First-principles data

Within HSEsol, Ti2IrPtGe2 in #115 is found to have a calculated band gap of 0.0 eV. Hf3PtSe6Te2 in #10 was studied in HSE06+D3(BJ), where its calculated band gap equals 0.0 eV. Within DFT-PBEsol, Rh5Ni in P4/mmm (+2% uniaxial strain along [001]) is found to have a calculated band gap of 0.0 eV. Within hybrid DFT (HSE06), SrAg2SiTe4 in #23 is found to have a calculated band gap of 0.3 eV. Within hybrid DFT (HSE06), pyrite-type SiO2 in #205 (at 1.5 GPa) is found to have a calculated band gap of 6.7 eV. In the lab, SiO2 (quartz, P3121) at ambient pressure shows a band gap of 9.0 eV (approximate). Sr2TeBr2 in #164 was studied in DD-RSH-CAM, where its calculated band gap equals 4.6 eV. Within hybrid DFT (HSE06), MgBe2N2 in #164 is found to have a calculated band gap of 5.4 eV. Within HISS, SrMgS2O8 in #148 (+1.5% (0001) biaxial strain) is found to have a calculated band gap of 9.3 eV. Within hybrid DFT (HSE06), CsNaSeF6 in #149 is found to have a calculated band gap of 5.8 eV. Within r2SCAN+SOC, ZnLaPt2Al2 in #164 (with the lattice vectors of MgLaPt2Al2) is found to have a calculated band gap of 0.0 eV. CsICl2 in #194 was studied in r2SCAN+D4, where its calculated band gap equals 2.7 eV. BaSr3Mg2As4 in #8 (uniaxially strained by +1.5% along [001], zero transverse strain) was studied in hybrid DFT (HSE06), where its calculated band gap equals 1.6 eV. Within HSE06+D3(BJ), InGaS3 in Cmc21 is found to have a calculated band gap of 2.9 eV. Experiment gives InGaS3 (P61) a band gap of 2.73 eV (imaging spectroscopic ellipsometry). Within PBEsol0, K6O2S in #162 is found to have a calculated band gap of 2.8 eV. Within DFT (r2SCAN), LiBaF3 in Pm-3m is found to have a calculated band gap of 7.4 eV. Experimentally, it has an optical gap of 10.08 eV (single crystal, VUV absorption edge). Pt5Li in #12 was studied in hybrid DFT (HSE06), where its calculated band gap equals 0.0 eV. Ba6Sr2MgCa3 in #44 (uniaxially strained by +0.75% along [100]) was studied in HSE12, where its calculated band gap equals 0.0 eV. Within hybrid DFT (HSE06), Rb2SeBr6 in #225 (with the lattice vectors of Rb2SeCl6) is found to have a calculated band gap of 2.3 eV. Within GLLB-SC, Sr2Ga2Al2TeS7 in #8 (uniaxially strained by +1.2% along [100]) is found to have a calculated band gap of 4.6 eV. Within DFT (LDA), Ta4ZrVN6 in #174 (with the lattice vectors of Ta4NbVN6) is found to have a calculated band gap of 0.0 eV. Al2In2PAs3 in #12 (+3.6% (001) biaxial strain) was studied in hybrid DFT (HSE06), where its calculated band gap equals 0.0 eV. MnFeIrSn in #47 was studied in DFT-PBEsol, where its calculated band gap equals 0.0 eV. Within hybrid DFT (HSE06), MoSnO4 in #198 is found to have a calculated band gap of 4.3 eV. Within HISS, RuPt2Ag in P4/mmm is found to have a calculated band gap of 0.0 eV.